First-principles data

Ag4TeSe5 [I4/m, #87] by r²SCAN+rVV10 -> net magnetic moment μ 0.00 μB per atom
Nb3Be3Ga2 [Cmcm, #63] by r2SCAN meta-GGA -> net magnetic moment μ 0.00 μB per atom
Rb2Na16Ba [R3m, #160] by r²SCAN+rVV10 -> net magnetic moment μ 0.00 μB per atom
CaIrO3 [Pnma, #62] by r2SCAN meta-GGA (remark: the magnetic order is undecided) -> net magnetic moment μ 0.20 μB per atom [measured: CaIrO3 (Cmcm): saturation moment per atom 0.008 μB (polycrystal, 5 K, SQUID magnetometry)]
CsBe4(BO3)3 [Pnma, #62] by r2SCAN meta-GGA -> net magnetic moment μ 0.00 μB per atom
LiYNi2Ge2 [P-3m1, #164] by r2SCAN meta-GGA -> net magnetic moment μ 0.00 μB per atom
Ca2Si5N8 [Cc, #9] by r²SCAN+rVV10 -> net magnetic moment μ 0.00 μB per atom
ScPt7Ge2 [I4/mmm, #139] by r2SCAN meta-GGA -> net magnetic moment μ 0.00 μB per atom